formula  symmetry  system  theory  result  measured
ordered Ni3Ge0.5Si0.5  P4/mmm  -2% biaxial strain in the (001) plane  PET-OMAD-S (machine-learned potential)  energy relative to the unstrained cell 9.349 meV/atom; mean in-plane stress, positive in tension -7.343 GPa  -
sellaite (MgF2)  -  -  PW91  hole mass (harmonic mean over directions) 3.211 m_e  -
L12 NaPb3  -  -  PBEsol  lowest optical phonon at the zone centre (negative if imaginary) 52.54 cm⁻¹  -
MnCrTi2  Fm-3m  -  MACE-MPA-0 (machine-learned potential)  shear modulus (Hill average) 59.55 GPa; Young's modulus (Hill average) 157.4 GPa; elastic constant C11 281.0 GPa; elastic constant C12 80.08 GPa; elastic constant C44 41.37 GPa; Poisson's ratio (Hill average) 0.322  -
ZnSiN2  P3m1  +2.4% biaxial strain in the (0001) plane, other dimensions held  PBE  theoretical smallest direct gap 0.374 eV  -
trigonal LiNbO3  -  +2.4% uniaxial strain along [0001], other dimensions held  HSE06@PBE  theoretical band gap 5.4 eV  unstrained LiNbO3 (R3c): band gap 3.9 eV
ordered Zr0.5Hf0.5Si  P2_1/m  on the lattice of ZrTiSi2  PBE  density of states within about 0.2 eV of the Fermi level 0.226 states/eV per atom  -
Ba2ZnMoO6  Fm-3m  -  PBEsol  lattice constant a 8.065 Å; density 6.736 g/cm³; mean distance to the nearest neighbour 2.127 Å; shortest distance from O to its first shell of neighbours 1.922 Å; longest distance from O to its first shell of neighbours 2.111 Å  a = 8.103 Å
Hf4SO7  P1  +1% uniaxial strain along [010]  LDA  hole mass (harmonic mean over directions) 1.536 m_e; energy relative to the unstrained cell 0.592 meV/atom; uniaxial stress, positive in tension 1.843 GPa  -
Mn2SbBi  P-6m2  -  r2SCAN  net magnetic moment 1.9 μB/atom  -
Ti4AlN3  P6_3/mmc  -  PET-OMat-S (machine-learned potential)  formation energy -1.5 eV/atom  -
ordered Rb4Sn0.5Ge0.5S4  F-43m  +1.5% uniaxial strain along [001]  HSE06@PBE  theoretical band gap 3.1 eV  -
trigonal Te  P3_121  -  PBE+D3(BJ)  shear modulus (Hill average) 24.03 GPa; Young's modulus (Hill average) 59.16 GPa; elastic constant C11 55.15 GPa; elastic constant C12 12.24 GPa; elastic constant C13 33.62 GPa; elastic constant C33 87.37 GPa  shear modulus 16.7 GPa (A8), Young's modulus 41.2 GPa (A8), C11 34.4 GPa (trigonal, single crystal, 298 K), C12 8.45 GPa (single crystal), C13 26 GPa, C33 72.2 GPa (trigonal, adiabatic)
Ag2In2Si  Cm  -  PBEsol  volume 19 Å³/atom  -
PbSi9  C2  -  PBEsol  mean distance from the Si site to its 6 nearest neighbours 2.600 Å  -
antifluorite Mg2Si  -  -  r²SCAN+D3(BJ)  bulk modulus 61 GPa  bulk modulus 57 GPa